With PBEsol, we obtain for ZnTe (space group P63mc) (at 2 GPa) a computed energy gap of 1.42 eV. When ZnTe (F-43m) at ambient pressure is measured, the band gap is 2.3 eV (bulk).
With HSE06@PBE, we obtain for wurtzite aluminum monophosphide (space group P6₃mc) (at p = 4 GPa) a computed energy gap of 2.65 eV. Measurements on AlP (F-43m) at ambient pressure find a band gap of 2.45 eV (300 K, indirect absorption edge).
With PBEsol, we obtain for Sn₂ZrCaSi₂ (space group Imm2) a computed energy gap of 0.00 eV.
Calculations on Ga₂InP₃ (space group I4̄m2) (uniaxial [100] strain of -1.2%) with PBEsol yield a computed energy gap of 1.11 eV.